DFT results

- (11-20) AlGaN₂ surface [R3m, rhombohedral], 9.4 Å slab: hybrid DFT (HSE06) theoretical energy gap 3.28 eV
- tetragonal TiSrO₃: GW (G0W0 from PBE) theoretical energy gap 3.57 eV [experiment: band gap = 3.26 eV (perovskite, single crystal, 3 K, optical absorption)]
- (001) η-Sn₄Au surface [Ccce, orthorhombic], 13.1 Å slab: DFT (r2SCAN) theoretical energy gap 0.00 eV
- Hg₂SiO₄ [Fddd, orthorhombic], nanosheet, 2L: HSE06@PBE theoretical energy gap 4.25 eV